First-principles data

* IrFe₂CrTi₄ in R3m, no. 160: SevenNet-0 (machine-learned potential) (remark: without LO-TO splitting) top optical phonon 268 cm⁻¹
* CuThNaS₃ in Cmcm, no. 63: DFT-PBEsol calculated smallest direct gap 1.867 eV
* SnCo₃W₃GeSi₂ in Pm, no. 6: DFT-PBEsol energy of formation -0.04 eV per atom
* HfTiPb₂O₆ in P4/mmm, no. 123: DFT-PBE hole mass (harmonic mean over directions) 0.467 m_e, shear modulus (Hill average) 87.04 GPa, Young's modulus (Hill average) 222.4 GPa, elastic constant C11 283.9 GPa, elastic constant C12 118.6 GPa
* HfSnSiO₆ in P2, no. 3, under biaxial strain of +2% in the (001) plane: DFT-PBEsol energy relative to the unstrained cell 3.809 meV/atom, mean in-plane stress, positive in tension 1.552 GPa
* GeH₄ in Cmcm, no. 63: TPSS (remark: doubtful: it includes the strain energy of another functional's geometry) energy of formation 0.33 eV per atom
* AgCs₂SbI₆ double perovskite: LAK hole mass (harmonic mean over directions) 0.339 m_e
* AlGaAsP in Pmm2, no. 25, under 1.5 GPa: DFT-PBEsol longest distance from P to its first shell of neighbours 2.365 Å, change in volume -1.827 %
* GaIn₂Sb₃ in Cc, no. 9, under biaxial strain of +0.5% in the (010) plane: DFT-r2SCAN lattice constant a 13.63 Å, lattice constant b 7.807 Å, lattice constant c 8.741 Å, density 5.544 g/cm³, mean distance to the nearest neighbour 2.720 Å, shortest distance from Sb to its first shell of neighbours 2.659 Å
* AgSbSeTe in P3m1, no. 156, under biaxial strain of -2% in the (0001) plane: DFT-PBE volume 26.4 Å³ per atom
* Pb₃NiZr₅ in P6₃/mcm, no. 193: DFT-PBE net moment 0.00 μB per atom
* rhombohedral Al₄C₃ in R-3m, no. 166, under biaxial strain of +3% in the (0001) plane: DFT-PBE (remark: without LO-TO splitting) top optical phonon 851 cm⁻¹ [lab value: Al4C3 (R-3m): highest zone-centre phonon = 864 cm⁻¹ (the highest of six Raman-active modes, at room temperature, by Raman spectroscopy, on a powder)]